Calculated properties

PET-MAD-S 1.6 (machine-learned potential) gives WMo₃N₄ (P3̄m1) (remark: without LO-TO splitting) a highest phonon wavenumber at q = 0 (without LO–TO splitting) of 533 cm⁻¹.
MACE-MPA-0 (machine-learned potential) gives CaBaSn2O6 (P4/mmm) (remark: without LO-TO splitting) a highest phonon wavenumber at q = 0 (without LO–TO splitting) of 746 cm⁻¹.
LDA predicts that MgHgS₂ (R3m) (-0.8% uniaxial strain parallel to [112̄0]) (remark: without LO-TO splitting) has a highest phonon wavenumber at q = 0 (without LO–TO splitting) of 343 cm⁻¹.
r2SCAN+rVV10 predicts that In₃GaSe₃S (P3m1) (external pressure of 4 GPa) (remark: without LO-TO splitting) has a highest phonon wavenumber at q = 0 (without LO–TO splitting) of 301 cm⁻¹.
PET-MAD-S 1.6 (machine-learned potential) gives Tl3ClBr2 (P-6m2) (-1.2% biaxial strain in the (0001) plane) (remark: without LO-TO splitting) a highest phonon wavenumber at q = 0 (without LO–TO splitting) of 144 cm⁻¹.
PET-MAD-S 1.6+D3(BJ) (machine-learned potential) predicts that Rb₂PtI₆ (rubidium hexaiodoplatinate) (Fm3̄m) (under biaxial strain of -1.5% in the (001) plane) (remark: without LO-TO splitting) has a highest phonon wavenumber at q = 0 (without LO–TO splitting) of 187 cm⁻¹.
PBEsol gives CoSe (cobalt(II) selenide) (P6₃/mmc) (external pressure of 3 GPa) (remark: without LO-TO splitting) a highest phonon wavenumber at q = 0 (without LO–TO splitting) of 266 cm⁻¹.
PBE gives AgGaAsCl (I212121) (remark: without LO-TO splitting) a highest phonon wavenumber at q = 0 (without LO–TO splitting) of 284 cm⁻¹.
PBE predicts that Sc₃Al₂N₅ (I4/mmm) (remark: without LO-TO splitting) has a highest phonon wavenumber at q = 0 (without LO–TO splitting) of 774 cm⁻¹.
optB88-vdW gives C (carbon) (Fmmm) (+1% uniaxial strain parallel to [100]) (remark: without LO-TO splitting) a highest phonon wavenumber at q = 0 (without LO–TO splitting) of 1540 cm⁻¹. In experiments on C (Fmmm), the highest zone-centre phonon is 1584 cm⁻¹ (nanostructure, Raman).
PBE+rVV10L predicts that B2 NiAl (Pm-3m) (on the lattice of NiGa) (remark: doubtful: differences from other cells or methods may come from unequal k-meshes, smearings or other settings; without LO-TO splitting) has a highest phonon wavenumber at q = 0 (without LO–TO splitting) of 282 cm⁻¹.
PET-MAD-S 1.6 (machine-learned potential) gives ZrTaC₂ (P4/mmm) (remark: without LO-TO splitting) a highest phonon wavenumber at q = 0 (without LO–TO splitting) of 606 cm⁻¹.
PBEsol predicts that InGa₂P₃ (I4̄m2) (remark: without LO-TO splitting) has a highest phonon wavenumber at q = 0 (without LO–TO splitting) of 357 cm⁻¹.
PBEsol gives Ga₂O₃ (gallium oxide) (R3m) (remark: without LO-TO splitting) a highest phonon wavenumber at q = 0 (without LO–TO splitting) of 692 cm⁻¹. Measurements on Ga2O3 (β, C2/m) find a highest zone-centre phonon of 763 cm⁻¹ (298 K, Ag(10), highest Raman-active mode).
PBE predicts that a freestanding sheet of HfSSe (remark: without LO-TO splitting) has a highest phonon wavenumber at q = 0 (without LO–TO splitting) of 302 cm⁻¹.
r2SCAN predicts that ZrN (zirconium nitride) (P6₃/mmc) (+1% uniaxial strain parallel to [0001]) (remark: without LO-TO splitting) has a highest phonon wavenumber at q = 0 (without LO–TO splitting) of 454 cm⁻¹.
MACE-MPA-0 (machine-learned potential) gives SnZnSe₂ (R3̄m) (remark: without LO-TO splitting) a highest phonon wavenumber at q = 0 (without LO–TO splitting) of 142 cm⁻¹.
MACE-MPA-0 (machine-learned potential) gives tetragonal barium titanate (remark: without LO-TO splitting) a highest phonon wavenumber at q = 0 (without LO–TO splitting) of 554 cm⁻¹. When BaTiO3 (P4mm) is measured, the highest zone-centre phonon is 519 cm⁻¹ (polycrystal, Raman).
r2SCAN predicts that HfZrO4 (P-4m2) (+3% biaxial strain in the (100) plane) (remark: without LO-TO splitting) has a highest phonon wavenumber at q = 0 (without LO–TO splitting) of 652 cm⁻¹.
PBE predicts that CoTe (cobalt(II) telluride) (P6₃/mmc) (under biaxial strain of +1.5% in the (0001) plane) (remark: without LO-TO splitting) has a highest phonon wavenumber at q = 0 (without LO–TO splitting) of 223 cm⁻¹.
EAM (force field) predicts that Fe6CoPt (P4/mmm) (remark: without LO-TO splitting) has a highest phonon wavenumber at q = 0 (without LO–TO splitting) of 325 cm⁻¹.
Tersoff (force field) gives SiGe (Pmma) (+3.6% uniaxial strain parallel to [001]) (remark: without LO-TO splitting) a highest phonon wavenumber at q = 0 (without LO–TO splitting) of 498 cm⁻¹. When Si0.5Ge0.5 (diamond-type random alloy, Fd-3m) is measured, the highest zone-centre phonon is 490 cm⁻¹ (film, 300 K, Raman scattering).
PBE+D3(BJ) gives CuInBr₄ (P2/m) (remark: without LO-TO splitting) a highest phonon wavenumber at q = 0 (without LO–TO splitting) of 200 cm⁻¹.
PBEsol gives alpha-cesium lead iodide (Pm3̄m) (remark: without LO-TO splitting) a highest phonon wavenumber at q = 0 (without LO–TO splitting) of 77 cm⁻¹.
LDA gives 2H-copper gallium oxide (P6₃/mmc) (remark: without LO-TO splitting) a highest phonon wavenumber at q = 0 (without LO–TO splitting) of 780 cm⁻¹. Experiment gives CuGaO2 (rhombohedral delafossite, R-3m) a highest zone-centre phonon of 729 cm⁻¹ (Raman spectroscopy).
PET-OMat-S (machine-learned potential) predicts that PdS (palladium sulfide) (P4₂/mmc) (remark: without LO-TO splitting) has a highest phonon wavenumber at q = 0 (without LO–TO splitting) of 389 cm⁻¹. Experiment gives PdS (tetragonal PdS, P42/m) a highest zone-centre phonon of 400.1 cm⁻¹ (ceramic, 10 K, Raman scattering).
r2SCAN gives ZrTi₃O₈ (P2/m) (-3% biaxial strain in (010), no Poisson relaxation) (remark: without LO-TO splitting) a highest phonon wavenumber at q = 0 (without LO–TO splitting) of 883 cm⁻¹.
MACE-MPA-0 (machine-learned potential) gives CuGeAs (F-43m) (remark: without LO-TO splitting) a highest phonon wavenumber at q = 0 (without LO–TO splitting) of 124 cm⁻¹.
PBE predicts that rock salt indium nitride (+1.6% uniaxial strain parallel to [001]) (remark: without LO-TO splitting) has a highest phonon wavenumber at q = 0 (without LO–TO splitting) of 270 cm⁻¹. When InN (F-43m) is measured, the highest zone-centre phonon is 457 cm⁻¹ (film, Raman scattering).
PET-MAD-S 1.6 (machine-learned potential) gives PtHg2 (P4/mmm) (-3% uniaxial strain along [110]) (remark: without LO-TO splitting) a highest phonon wavenumber at q = 0 (without LO–TO splitting) of 168 cm⁻¹.
PET-OMat-S+D3(BJ) (machine-learned potential) gives GaBNP (P6̄m2) (under biaxial strain of +1% in the (0001) plane) (remark: without LO-TO splitting) a highest phonon wavenumber at q = 0 (without LO–TO splitting) of 934 cm⁻¹.
PBE gives semi-Heusler CuMnSb (remark: not the ground state; without LO-TO splitting) a highest phonon wavenumber at q = 0 (without LO–TO splitting) of 188 cm⁻¹.